First-principles data

Within GGA-PBE, beta-brass (CuZn) (Pm-3m) is found to have a mean density of states in a window of roughly ±0.2 eV centred on EF of 0.252 states/eV per atom and an avg. Fermi velocity vF of 12.85 10⁵ m/s.

monoclinic K4CuAgP2 (C2/m) (+1.5% biaxial strain in the (100) plane) was studied in GGA-PBE, where its me* equals 0.41 m₀.

Within PBE+SOC, B2 CuZr is found to have a mean density of states in a window of roughly ±0.2 eV centred on EF of 1.388 states/eV per atom and an avg. Fermi velocity vF of 2.962 10⁵ m/s.

Within GGA-PBE, Mg2Hg2SeTe3 (Cm) is found to have an E_f of -0.56 eV per atom.

Within r²SCAN, TaWTiN3 (P-62c) (remark: doubtful: it includes the strain energy of another functional's geometry) is found to have an E_f of -1.20 eV per atom.

Within LDA, TiIrGe2 (Pmn21) is found to have a mean density of states in a window of roughly ±0.2 eV centred on EF of 0.609 states/eV per atom.

Within GGA-PBE, alpha′-CoFe (-3.6% biaxial strain in the (001) plane, other dimensions held) is found to have a mean density of states in a window of roughly ±0.2 eV centred on EF of 0.766 states/eV per atom, an avg. Fermi velocity vF of 3.671 10⁵ m/s, a spin polarization near the Fermi level of -62.84 % and a maximum site-projected spin moment of 2.627 μB. Experiment gives unstrained CoFe (Pm-3m) an ordered moment of 2.9 μB (for Fe).

stannite-type Cu2CoSiS4 (at 10 GPa) was studied in GGA-PBEsol, where its volume equals 15.5 A^3/atom. Measurements on Cu2CoSiS4 (I-42m) at ambient pressure find a volume of 17.87 Å³/atom (diffraction).

Within HSE06@PBE, orthorhombic RbLiTa2O6 (Amm2) (-1% biaxial strain in the (001) plane) is found to have a calculated direct gap Eg,dir of 4.781 eV.

Within rVV10, monoclinic MnCoCl2Br2 (C2/m) (remark: not the ground state) is found to have a net magnetic moment μ of 1.32 Bohr magnetons per atom.

cubic ReSTe (F-43m) was studied in GGA-PBE (remark: doubtful: the gap is so narrow that the bands may be crossed or inverted), where its calculated direct gap Eg,dir equals 0.706 eV.

AuCuIn2Sn4 (P-3m1) was studied in GGA-PBEsol, where its volume equals 24.4 A^3/atom.

hexagonal ZnS (zinc monosulfide) (P63mc) (+1.6% biaxial strain in the (0001) plane) was studied in GGA-PBEsol, where its strain perpendicular to the (0001) plane equals -1.014 %.

PbCaZrSnO6 (F-43m) was studied in PBE0@PBE, where its calculated Eg equals 5.39 eV.

orthorhombic ordered Sn0.5Ge0.5S (Pmc21) (on the lattice of PbGeS2) was studied in GW (G0W0@PBE), where its calculated direct gap Eg,dir equals 1.605 eV.

orthorhombic Fe5Co3 (Cmmm) (+0.75% biaxial strain in the (001) plane) was studied in MEAM (force field), where its volume equals 11.6 A^3/atom.

BaSi2 (P6/mmm) (at 2 GPa) was studied in SevenNet-0 (machine-learned potential), where its lowest zone-centre optic mode frequency (negative when imaginary) equals -44.82 cm-1.

cubic NiHfF6 (Fm-3m) was studied in r²SCAN, where its net magnetic moment μ equals 0.25 Bohr magnetons per atom.

Within LDA, β-trisilicon tetranitride (P63/m) (started as P63) (remark: doubtful: it includes the strain energy of another functional's geometry) is found to have a ΔE relative to P63/m of -0.07 meV/atom.

Within PBE+D3(BJ), 2H-tungsten(IV) selenide is found to have a volume of 19.9 A^3/atom. Experimentally, WSe2 (P63/mmc) has a volume of 20.26 Å³/atom (diffraction).

Within PBE+D3(BJ), LuGaAl2O6 (C2/m) is found to have a volume of 11.7 A^3/atom.

Within GGA-PBE, Sn5S3Te2 (I4/mmm) is found to have a volume of 28.8 A^3/atom.

Within r²SCAN, cubic InF3 (indium trifluoride) (Pm-3m) (-1.2% biaxial strain in the (001) plane) is found to have a me* of 0.44 m₀.

AlCu (R-3m) (+1.2% uniaxial strain along [0001]) was studied in rVV10, where its mean density of states in a window of roughly ±0.2 eV centred on EF equals 0.308 states/eV per atom, its avg. Fermi velocity vF equals 9.692 10⁵ m/s and its strain energy equals 1.311 meV/atom.